{"compound": "hexagonal ordered NiS₀.₅Se₀.₅", "space_group": "P-6m2", "method": "PBEsol", "lowest optical phonon at the zone centre (negative if imaginary) [cm⁻¹]": 98.02}
{"compound": "orthorhombic MoTaC₂", "space_group": "Imm2", "system": "(100)-oriented surface, 8.8 Å film", "method": "PBEsol", "density of states within about 0.2 eV of the Fermi level [states/eV per atom]": 0.538}
{"compound": "ZrHfGeSiO8", "space_group": "Pmmm", "method": "SevenNet-0 (machine-learned potential)", "bulk modulus [GPa]": 214}
{"compound": "rock-salt silver monobromide", "system": "(001)-oriented surface, 5.8 Å film", "method": "PBE", "surface energy [J/m²]": 0.10}
{"compound": "rock-salt gallium monoarsenide", "space_group": "Fm-3m", "method": "PBEsol", "volume [Å³ per atom]": 18.7, "measured": "GaAs (F-43m): volume 22.59 Å³/atom (diffraction)"}
{"compound": "trigonal ordered InP₀.₅As₀.₅", "space_group": "P3m1", "system": "(11-20)-oriented surface, 4.2 Å film", "method": "PBEsol", "ionization potential [eV]": 5.45}
{"compound": "cubic PtCs₂H₆", "space_group": "Fm-3m", "system": "Sb incorporated on the Pt sublattice, 1 in 4", "method": "PBE", "net spin moment of the cell [μB]": 0.911, "largest spin moment on one atom [μB]": 0.158}
{"compound": "monoclinic WTi₂Si₆", "space_group": "C2/m", "method": "PET-MAD-S 1.6 (machine-learned potential)", "shear modulus (Hill average) [GPa]": 109.2, "Young's modulus (Hill average) [GPa]": 261.0, "Poisson's ratio (Hill average)": 0.195, "longitudinal speed of sound in a polycrystal [km/s]": 6.917, "transverse speed of sound in a polycrystal [km/s]": 4.258, "elastic Debye temperature [K]": 584.2}
{"compound": "Zn2AsI", "space_group": "P3m1", "system": "(11-20) surface, 8.3 Å film", "method": "PBE", "remark": "doubtful: it includes the strain energy of another functional's geometry", "surface energy [J/m²]": 0.18}
{"compound": "ScAlN2", "space_group": "R-3m", "system": "neutral Al-on-Sc antisite, 28-atom cell, from the pure elements", "method": "PBEsol", "defect formation energy [eV]": 1.49}
{"compound": "orthorhombic Sn₂ZrPb₃O₉", "space_group": "Amm2", "method": "HSE06@PBE", "computed band gap [eV]": 3.80}
{"compound": "Na3Ba3BiP2", "space_group": "P-6", "method": "PBEsol", "hole mass (harmonic mean over directions) [m_e]": 0.225, "shear modulus (Hill average) [GPa]": 19.99, "Young's modulus (Hill average) [GPa]": 49.61, "highest zone-centre vibration of the computed cell [cm⁻¹]": 185.5, "energy of mixing from NaBaP and NaBaBi in the P-62m structure [meV/atom]": 27.62, "Poisson's ratio (Hill average)": 0.241}
{"compound": "α-tungsten diphosphide", "system": "(110)-oriented surface, 5.8 Å film", "method": "CHGNet 0.3.0 (machine-learned potential)", "surface energy [J/m²]": 0.43}
{"compound": "SiGeO4", "space_group": "F-43m", "method": "LDA", "computed band gap [eV]": 4.24}
{"compound": "tetragonal BiIn₂F", "space_group": "P4/nmm", "method": "PBE+D3(BJ)", "density of states within about 0.4 eV of the Fermi level [states/eV per atom]": 0.291}
{"compound": "Hf2TaNbWC5", "space_group": "Cm", "method": "PBEsol", "energy of formation [eV per atom]": -0.68}